## intermetallic CoCu (C2/m), -1.6% uniaxial strain parallel to [100]
PET-OMat-S (machine-learned potential) results
volume per atom: 11 Å^3/atom

## EuGe2-type CaSi2
DFT (PBEsol) results
longitudinal sound speed in the polycrystalline material: 6.474 km/s
shear sound speed (polycrystalline): 3.597 km/s
θ_D^el: 433.5 K

## Al3As2Sb (P3m1), ε_biax = +1.5% in the (10-10) plane
DFT-LDA results
lowest ω_opt(Γ) (< 0 if imaginary): 54.95 cm⁻¹

## CoNi3GeSi3 (Pm), +3% biaxial strain in the (010) plane, other dimensions held
r2SCAN meta-GGA results
avg. NN distance r_NN: 2.307 Å
d_min(Ge–first shell): 2.376 Å
d_max from Ge to its first coordination shell: 2.708 Å

## cooperite (PtS)
DFT (PBEsol) results
unit-cell edge length a: 3.475 Å
c-axis lattice parameter: 6.067 Å
density: 10.29 g/cm3
avg. NN distance r_NN: 2.306 Å
d_min(Pt–first shell): 2.306 Å
d_max from Pt to its first coordination shell: 2.306 Å
expt.: a = 3.47, c = 6.11 Å (X-ray powder diffraction), density = 10.254 g/cm³ (cooperite, X-ray)

## pyrite-type RuS2 (Pa-3)
SevenNet-l3i5 (machine-learned potential) results
remark: without LO-TO splitting
top zone-centre optical mode: 381 cm⁻¹

## intermetallic Li2InPb (Fm-3m)
MACE-MPA-0 (machine-learned potential) results
longitudinal sound speed in the polycrystalline material: 2.801 km/s
shear sound speed (polycrystalline): 1.585 km/s
θ_D^el: 188.7 K

## OsAgS3 (osmium silver sulfide) (R3c), ε_biax = -2% in the (0001) plane
revPBE results
density of states within about 0.2 eV of the Fermi energy: 0.662 states/eV per atom

## half-Heusler CoMnSb (F-43m)
r2SCAN meta-GGA results
density of states within about 0.2 eV of the Fermi energy: 0.560 states/eV per atom
average v_F: 3.638 10⁵ m/s
spin polarisation in the vicinity of the Fermi level: 72.75 %
highest spin magnetic moment among all atomic sites: 3.459 μB

## MoSSe, sheet
HSE06@PBE results
IP: 5.7 eV

## Ta2O5 (tantalum oxide) (I4/mmm)
RPBE results
energy difference ΔE with respect to the Cmmm phase: 76.78 meV per atom

## Hf2ZrTiS8 (hafnium zirconium titanium sulfide) (I-42m)
DFT (PBEsol) results
remark: without LO-TO splitting
top zone-centre optical mode: 399 cm⁻¹

## Co3O4 (cobalt oxide) (Fd-3m)
revPBE results
highest spin magnetic moment among all atomic sites: 2.257 μB
expt.: ordered moment = 3.26 μB (for Co²⁺ on the tetrahedral site, at 4.2 K, by neutron diffraction)

## intermetallic Fe2Co2Ni (R3m), ε_biax = -3% in the (0001) plane
MEAM (force field) results
strain energy per atom: 25.04 meV per atom
average of the two in-plane principal stresses (tension taken as positive): -12.61 GPa

## Cl2CuF2Sc (P4mm)
PBE+D3(BJ) results
E_f: -2.2 eV/atom

## NaCl-type AgI, ε_biax = +0.8% in the (001) plane
HSE06@PBE results
calculated min. direct gap: 3.520 eV
expt.: unstrained AgI (wurtzite, P63mc): band gap = 2.8 eV (300 K)

## KAgO (potassium silver oxide) (I4/mmm)
PBE+D4 results
average electron effective mass: 0.62 m_e

## NbP (niobium phosphide) (F-43m)
r2SCAN meta-GGA results
calculated electronic band gap: 0.0 eV
expt.: NbP (I41md): band gap = 0 eV (a metal, no gap)

## O12Sb5Sc (R-3m), same cell size and shape as LaSb5O12
DFT (PBEsol) results
calculated min. direct gap: 2.939 eV

## Li2AuGe (lithium gold germanide) (F-43m), under 1.5 GPa
DFT (PBE) results
unit-cell edge length a: 6.208 Å
density: 7.868 g/cm3
avg. NN distance r_NN: 2.688 Å
d_min(Ge–first shell): 2.688 Å
d_max from Ge to its first coordination shell: 2.688 Å
relative change in volume ΔV/V_0: -2.187 %
expt.: Li2AuGe (F-43m) at ambient pressure: a = 6.17 Å (diffraction)

## Sn3Se4S2, sheet, -1% uniaxial strain in its plane, at right angles to a shortest lattice vector
PET-OMat-S (machine-learned potential) results
strain energy per atom: 0.677 meV per atom
uniaxial stress (tension positive): -0.549 N/m

## GaAlS3 (gallium aluminum sulfide) (C2/m)
SevenNet-0 (machine-learned potential) results
G_Hill: 31.72 GPa
Young's modulus (Voigt–Reuss–Hill average): 83.08 GPa

## Na2TaNbO6 (sodium tantalum niobium oxide) (R3)
r2SCAN meta-GGA results
calculated min. direct gap: 3.137 eV

## MgIn2O4 (Fd-3m), on the lattice of CdIn2O4
HSE06@PBE results
calculated min. direct gap: 2.985 eV

## intermetallic TaMn2Al (Fm-3m)
DFT (PBEsol) results
density: 10.13 g/cm3
avg. NN distance r_NN: 2.567 Å
unit-cell edge length a: 5.928 Å
average nearest-neighbor distance at the 8-coordinate Ta site: 2.567 Å

## BaMgO7Te2 (Ama2), +3% axial strain along [100] at fixed cross-section
DFT (PBEsol) results
calculated min. direct gap: 1.946 eV

## CdCoF4 (Cmmm), +4.5% shear strain between [001] and [100]
PBEsol+U results
magnetization M: 0.5 μB per atom

## Ti6CN5 (P-3m1)
DFT (PBE) results
density of states within about 0.4 eV of the Fermi energy: 0.390 states/eV per atom

## AgGaSSe (I212121)
WC results
directional harmonic mean hole mass ⟨1/m_h*⟩⁻¹: 0.258 m_e

## ordered Hf0.5Zr0.5O2 (P21/c)
DFT (PBE) results
directional harmonic mean hole mass ⟨1/m_h*⟩⁻¹: 1.883 m_e

## CCaFKO3 (P-6m2), ε_biax = -1% in the (0001) plane
vdW-DF-cx results
remark: doubtful
directional harmonic mean hole mass ⟨1/m_h*⟩⁻¹: 1.387 m_e

## Sc7InN8 (C2/m), +2.25% uniaxial strain along [010]
DFT (PBE) results
directional harmonic mean hole mass ⟨1/m_h*⟩⁻¹: 0.393 m_e
strain energy per atom: 4.984 meV per atom
uniaxial tensile stress (negative in compression): 5.987 GPa